First-principles data

| Crystal | Space group | System | Functional | Remark | Result | observed |
|---|---|---|---|---|---|---|
| Sr2NbSnO6 | Fm-3m | - | r²SCAN | - | electronic DOS in a window of about ±0.2 eV centered on the Fermi energy 0.697 states/eV per atom | - |
| In4PN3 | P-43m | - | GGA-PBE | without LO-TO splitting | highest Γ-point phonon frequency 467 1/cm | - |
| VSSe | - | 2D form | GGA-PBEsol | - | largest local spin magnetic moment μ_spin 0.706 μ_B | - |
| GaAlSb2 | F-43m | - | GGA-PBEsol | doubtful: the gap is so narrow that the bands may be inverted | me* 0.03 m_0 | - |
| BiIn2GaO6 | R3 | - | GGA-PBEsol | doubtful: it includes the strain energy of another functional's geometry | formation energy per atom -1.5 eV/atom | - |
| FeNiO2 | C2/m | -2.25% uniaxial strain along [010] | GGA-PBEsol | - | net magnetization 0.0 μB/atom | - |
| TiSiO4 | P-3m1 | - | GGA-PBE | - | direction-averaged hole mass mh (harmonic mean) 1.177 m_0 | - |
| NbTaCSi | Pmm2 | - | LDA | - | electronic DOS in a window of about ±0.2 eV centered on the Fermi energy 0.571 states/eV per atom; ⟨vF⟩ 2.907 10⁵ m/s | - |
| InGa2N3 | I-4m2 | -2% uniaxial strain along [001] | GGA-PBEsol | - | me* 0.09 m_0 | - |
| SnC | P6_3mc | - | r²SCAN | - | cell volume per atom 16 Å^3/atom | - |
| MoSi2-type TaNi2 | - | - | WC | - | electronic DOS in a window of about ±0.2 eV centered on the Fermi energy 0.441 states/eV per atom; ⟨vF⟩ 4.170 10⁵ m/s | - |
| HfZr4O10 | R-3m | at 20 GPa | r²SCAN | - | me* 0.84 m_0 | - |
| ScBiO2Se | I4mm | - | GW (G0W0@PBE) | - | calculated smallest valence-to-conduction band gap at the same k-point 2.657 eV | - |
| LaScBr4Cl2 | Pm | +1.5% uniaxial strain along [001], other dimensions held | LDA | doubtful | direction-averaged hole mass mh (harmonic mean) 3.552 m_0 | - |
| RuIr2NbO8 | Cmm2 | - | vdW-DF-cx | - | calculated electronic band gap 0.0 eV | - |
| AuCrS2 | R-3m | - | r²SCAN | - | net magnetization 0.0 μB/atom | - |
| Pb2ZrSnO6 | P4/mmm | - | GGA-PBE | without LO-TO splitting | highest Γ-point phonon frequency 715 1/cm | - |
| RuNiAl2 | P4/mmm | (001) plane strained biaxially by +3%, remaining dimensions unchanged | PET-OMat-S (machine-learned potential) | - | E_strained − E_unstrained 26.28 meV/atom; average in-plane stress (σxx + σyy)/2 (tensile > 0) 10.24 GPa | - |
| Ta2W3 | Fmmm | ε_[100] = -1%, uniaxial | GGA-PBEsol | - | electronic DOS in a window of about ±0.2 eV centered on the Fermi energy 0.545 states/eV per atom; E_strained − E_unstrained 1.531 meV/atom; uniaxial stress (+ tensile, − compressive) -3.359 GPa | - |
| CsInPb2F6 | R3 | - | GGA-PBE | doubtful; without LO-TO splitting | highest Γ-point phonon frequency 374 1/cm | - |
| Cr3CuAl2C | Fd-3m | - | GGA-PBE | - | unit-cell parameter a 10.94 Å | - |
| Sc3In2Al3N8 | C2/m | ordered C2/m structure with 33% unlike-atom pairs | HSEsol | - | calculated smallest valence-to-conduction band gap at the same k-point 2.804 eV | - |
| Cd3Hg2S2Te3 | Cm | (001)-plane biaxial strain: +3% | GGA-PBEsol | doubtful: it includes the strain energy of another functional's geometry | E_strained − E_unstrained 0.517 meV/atom | - |
| ScGa2Y3N6 | C2/m | - | r²SCAN | doubtful | me* 0.37 m_0 | - |
| GeZrO3 | Amm2 | - | SevenNet-l3i5 (machine-learned potential) | - | cell volume per atom 15 Å^3/atom | - |
| cassiterite (SnO2) | - | - | WC | - | calculated smallest valence-to-conduction band gap at the same k-point 1.121 eV | band gap = 3.5 eV (rutile) |
| Na3ClI2 | P-3m1 | (0001)-plane biaxial strain: +3% | GGA-PBE | without LO-TO splitting | highest Γ-point phonon frequency 170 1/cm | - |
| Ga3AsSb2 | P3m1 | +2% biaxial strain in the (0001) plane | r²SCAN | doubtful: the gap is so narrow that the bands may be crossed or inverted | calculated smallest valence-to-conduction band gap at the same k-point 0.036 eV | - |
| In2GaAlO6 | Cm | (001)-plane biaxial strain: +1% | LDA | - | me* 0.23 m_0 | - |
| rock-salt ScN | Fm-3m | - | GGA-PBEsol | - | K0 214 GPa | bulk modulus = 221 GPa (powder, synchrotron XRD in a diamond anvil cell to 53.9 GPa) |
| NbW6 | Fmmm | - | GGA-PBE | - | unit-cell parameter a 3.198 Å; b-axis lattice constant 4.524 Å; c 31.71 Å; ρ 17.32 g/cc; ⟨dNN⟩ 2.752 Å; shortest W–neighbor distance in the first coordination shell 2.746 Å | - |
| ZrSnH4 | R-3m | - | GGA-PBE | - | calculated electronic band gap 0.0 eV | - |